First-principles data

rock salt niobium carbide (space group #225), under biaxial strain of +2% in the (110) plane; SOGGA; volume per atom 11.2 Å^3/atom; vs lab value: unstrained NbC (Fm-3m): volume = 11.16 Å³/atom (diffraction)
tetragonal AgAlGeO4 (space group #82); PBEsol; electron effective mass 0.38 m0
orthorhombic Cs2NaInBr3Cl3 (space group #42); LDA; ε∞ (isotropic average) 3.208; orientationally averaged refractive index in the long-wavelength limit 1.791
tetragonal ordered Zn0.8Hg0.2O (space group #87); mBEEF; density of states N(E) averaged over approximately EF ± 0.2 eV 0.072 states/eV per atom
monoclinic AgHgPSe4 (space group #7); r²SCAN; electron effective mass 0.16 m0
triclinic ordered AgHg2BSe1.5S2.5 (space group #1); PET-MAD-S 1.6 (machine-learned potential); volume per atom 22.0 Å^3/atom
rhombohedral CsNO3 (cesium nitrate) (space group #155); SevenNet-0 (machine-learned potential) (remark: without LO-TO splitting); maximum zone-center phonon frequency (no LO-TO splitting) 1320 cm^-1
triclinic Mo8FeW (space group #2); HSE06 (remark: not the ground state); net magnetic moment μ 0.33 Bohr magnetons per atom
rhombohedral Ta2V3Mo (space group #166); OFR2; density of states N(E) averaged over approximately EF ± 0.2 eV 0.563 states/eV per atom
rhombohedral Ag5Sn (space group #155); HSE06 (remark: without LO-TO splitting); maximum zone-center phonon frequency (no LO-TO splitting) 153 cm^-1
rhombohedral K2ZnGeCl6 (space group #146), under biaxial strain of +3% in the (10-10) plane; HSE06 (remark: without LO-TO splitting); maximum zone-center phonon frequency (no LO-TO splitting) 346 cm^-1
trigonal HfTi2SiC4 (space group #156), under biaxial strain of +1.6% in the (0001) plane; PET-OMat-S+D3(BJ) (machine-learned potential); volume per atom 12.9 Å^3/atom